We ran HISS on a (110) film of La2Ti2O7 (about 12 Å thick (on the ordered crystal's own axes), with Se for the outermost O) and found that its calculated smallest direct gap is 4.357 eV.

When the CuBSSe (010) surface in No. 9 (slab thickness = 7.2 Å) is calculated with r2SCAN, the calculated smallest direct gap is 1.421 eV.

When the Sc2SbBi (010) surface in No. 57 (slab thickness = 3.6 Å) is calculated with r2SCAN, the calculated smallest direct gap is 0.591 eV.

Measurements on Ga2Te5 (I4/m) find a smallest direct gap of 1.36 eV (film, optical absorption corrected for scattering). We ran r²SCAN+D4 on a sheet of Ga2Te5 in C2/m (2 layers) and found that its calculated smallest direct gap is 0.907 eV.

We ran PBEsol on the AuRhO2 (10-10) surface in No. 194 (slab thickness = 5.3 Å) (remark: doubtful: the gap is so narrow that the bands may be crossed or inverted) and found that its calculated smallest direct gap is 0.211 eV.

When IrSnSe in No. 14 is calculated with HSE06, the calculated smallest direct gap is 1.368 eV and the hole mass (harmonic mean over directions) is 0.313 m_e.

When the (010) surface of Pb4CdS5 in Immm (11.7 Å film) is calculated with HSE12s, the calculated smallest direct gap is 1.787 eV.

When a 2D sheet of YHSe2 in No. 11 (layer number N = 1) is calculated with HLE17, the calculated smallest direct gap is 2.690 eV.

We ran r2SCAN on the (100) surface of SnGe4C in I-4m2 (3.8 Å film, hydrogen-capped) and found that its calculated smallest direct gap is 0.274 eV.

When Li4ZnN2 in No. 166 is calculated with r2SCAN, the calculated smallest direct gap is 2.409 eV.

We ran HSE06+D3 on a 2D sheet of MgBi2Te4 in No. 166 (2 layers thick) and found that its calculated smallest direct gap is 1.346 eV and its hole mass (harmonic mean over directions) is 5.194 m_e.

In the lab, bulk ZrI2 (α (β-MoTe2 type), P21/m) shows a band gap of 0.1 eV (approximate, electrical). When a sheet of alpha-ZrI2 in P21/m (2 layers) is calculated with HSE06+D3, the calculated smallest direct gap is 0.856 eV.